| crystal | symmetry | case | method | remark | result | observed |
|---|---|---|---|---|---|---|
| NbVO₅ | No. 8 | at a pressure of 12 GPa | DFT-PBEsol | - | distance from O to its farthest first-shell neighbor 2.151 Å; ΔV/V -6.947 % | - |
| WMoO6 | P21 | - | DFT-r2SCAN | - | a 3.931 Å; lattice parameter b 7.432 Å; cell length c 7.539 Å; density ρ 5.665 g/cm3; nearest-neighbor distance averaged over all atoms 1.780 Å; β (conventional cell) 90.04 ° | - |
| PtNiSi₂ | No. 26 | +2.4% strain applied along the [010] axis | vdW-DF-cx | - | electronic density of states near the Fermi level (within about 0.2 eV) 0.284 states/eV per atom | - |
| rock-salt TiC | No. 225 | +3% equibiaxial strain in (111) | PET-OMat-S (machine-learned potential) | - | lowest zone-centre optic mode frequency (negative when imaginary) 422.8 cm^-1 | - |
| schreibersite (Fe₃P) | - | - | DFT-PBE | - | computed E_gap 0.00 eV | - |
| Co₄InBi | No. 187 | at a pressure of 3 GPa | DFT-PBEsol | - | net spin moment 0.56 μB/atom | - |
| ordered W₀.₃₇₅Mo₀.₆₂₅ | No. 35 | - | PET-OMat-S (machine-learned potential) | - | mean atomic volume 15.9 Å³/atom | - |
| NiMo | P-6m2 | - | rev-vdW-DF2 | - | mean atomic volume 13.3 Å³/atom | - |
| Sc2Cd3SnO8 | Cm | +2% uniaxial strain along [001] | DFT-r2SCAN | - | hole eff. mass (directional harmonic avg.) 3.812 m0; energy relative to the unstrained structure 1.612 meV per atom; uniaxial stress (tension positive) 2.034 GPa | - |
| Ti₂AlN₄ | No. 227 | at a pressure of 9 GPa | PET-OMat-S (machine-learned potential) | - | mean atomic volume 10.3 Å³/atom | - |
| InS | No. 12 | - | PBE+D3(BJ) | - | mean atomic volume 23.0 Å³/atom | InS (Pnnm): volume = 23.29 Å³/atom (diffraction) |
| LiCrS₂ | No. 12 | -1.6% equibiaxial strain in (001) | DFT-HSE06 | - | net spin moment 0.00 μB/atom | - |
| TiW | No. 221 | +2.4% strain applied along the [111] axis | SevenNet-0 (machine-learned potential) | without LO-TO splitting | ω_max(Γ) 167 cm^-1 | - |
| Ba₂TiNbO₆ | No. 123 | - | DFT-PBEsol | - | electronic density of states near the Fermi level (within about 0.2 eV) 0.205 states/eV per atom; Hill shear modulus 110.5 GPa; polycrystalline Young's modulus (Hill) 275.3 GPa; elastic tensor component C11 340.1 GPa; elastic tensor component C12 102.8 GPa; elastic tensor component C13 101.7 GPa | - |
| La₂Sc₂SnSi | No. 107 | - | DFT-r2SCAN | - | electronic density of states near the Fermi level (within about 0.2 eV) 1.225 states/eV per atom | - |
| Ag₅PS₄Cl₂ | No. 38 | - | DFT-r2SCAN | - | a 7.408 Å; lattice parameter b 11.21 Å; cell length c 6.205 Å; density ρ 4.958 g/cm3; nearest-neighbor distance averaged over all atoms 2.337 Å | a = 7.44, b = 11.17, c = 6.3 Å (single crystal, 296 K, single-crystal X-ray diffraction, on the paper's own axes) |
| PaIr₃ | No. 221 | -1.2% equibiaxial strain in (001) | PET-MAD-S 1.6 (machine-learned potential) | - | mean atomic volume 16.8 Å³/atom | unstrained PaIr3 (Pm-3m): volume = 16.57 Å³/atom (diffraction) |
| chalcopyrite CuInSe₂ | No. 122 | - | PBE+D3 | - | mean atomic volume 24.7 Å³/atom | volume = 24.29 Å³/atom (diffraction) |
| SrMg₂CO | No. 156 | -1.6% equibiaxial strain in (10-10) | SevenNet-0 (machine-learned potential) | - | mean atomic volume 15.6 Å³/atom | - |
| In₂Si₂O₇ | No. 12 | - | PBE+D2 | - | computed E_gap 3.00 eV | - |
| ordered Hf₀.₂₅Zr₀.₇₅O₂ | No. 115 | ε = +2.4% along [110], all other strain components zero | DFT-PBE | - | energy relative to the unstrained structure 8.394 meV per atom; uniaxial stress (tension positive) 9.901 GPa | - |
| PbGe₅C₆ | No. 156 | - | GFN1-xTB (tight binding) | - | mean atomic volume 13.1 Å³/atom | - |
| Rb2SiF6 | Fm-3m | +1% uniaxial strain along [111] | vdW-DF | - | mean atomic volume 17.1 Å³/atom | - |
| MgZnSeTe | No. 25 | +0.5% equibiaxial strain in (001) | PBEsol+U | - | lowest zone-centre optic mode frequency (negative when imaginary) 53.01 cm^-1 | - |